Simulation summary

DFT-PBEsol predicts that Al1 Ga5 Sb6 (C222) has a B_0 of 53 GPa. DFT-PBEsol gives Al5 Cu4 Fe1 (P4/mmm) a DOS within ~0.4 eV of E_F of 0.322 states/eV per atom. PBE+D3(BJ) predicts that Ge1 S3 Se1 Sn1 (Pm) has a formation energy from the elements of -0.39 eV atom⁻¹. DFT-PBEsol gives rock-salt scandium monoselenide a formation energy from the elements of -1.68 eV atom⁻¹. MACE-MPA-0 (machine-learned potential) predicts that a neutral vacant P site (Va_P) (next to 6 Os and 3 Ti) in Os1 P1 Ti1 (P31m) (27-atom cell, chemical potentials of the pure elements) has a defect formation energy of 2.28 eV. WC gives Sn at the Al position (Sn_Al) in Al1 Ba1 Ge1 (P-6m2) (at a (0001) biaxial strain of +2.25% (ordered structure's axes), site fraction 1/8) a DOS within ~0.4 eV of E_F of 0.537 states/eV per atom. HSE06@PBE predicts that the (11-20) surface plane of Al1 As1 In1 P1 (P3m1) (8.2-Å-thick slab) has a calculated E_g of 2.18 eV. DFT-PBEsol gives the (10-10) surface of wurtzite MgO (P63mc) (11.4 Å film) a calculated E_g of 2.86 eV. Experimentally, bulk MgO (phase not stated) has a band gap of 7.8 eV (bulk value, approximate). DFT-PBEsol predicts that a (100) film of GaAl2As3 (about 10 Å thick ({110} on the underlying cubic axes), with P for the outermost As) has a calculated E_g of 0.79 eV. GLLB-SC gives Bi1 Sb1 Se1 Te2 (R3m) (remark: doubtful: the gap is so narrow that the bands may be inverted) a m_e* of 0.14 mₑ. DFT-PBEsol gives Zr at the Y position (Zr_Y) in Al1 N4 Sc2 Y1 (R3m) (substitution level 1/4) a cell parameter a of 3.161 Å, a length of lattice vector c of 30.73 Å, an average nearest-neighbor distance at the 6-coordinate dopant site of 2.246 Å and a change in cell volume per atom of -1.339 %. DFT-PBEsol gives a freestanding sheet of Hf3 S3 Se5 Zr1 an E_vac − E_VBM of 5.79 eV. DFT (LDA) predicts that Y2Sc3AlN6 (P3m1) has a cell parameter a of 3.195 Å and a length of lattice vector c of 15.56 Å. RPBE predicts that the (110) surface plane of anatase-type zirconia (I41/amd) (5.6-Å-thick slab) has a calculated minimum direct band gap of 4.017 eV. Experimentally, bulk ZrO2 (monoclinic, P21/c) has a smallest direct gap of 5.3 eV (electron energy loss spectroscopy). DFT (LDA) predicts that the (101) surface plane of dizirconium silicide (Zr2Si) (I4/mcm) (8.2-Å-thick slab) (remark: doubtful: it includes the strain energy of another functional's geometry) has a surface energy per unit area of 2.27 J m-2. DFT-PBEsol gives the (110) surface of Nb2WMo2 (C2/m) (8.5 Å film) a work function Φ of 4.25 eV.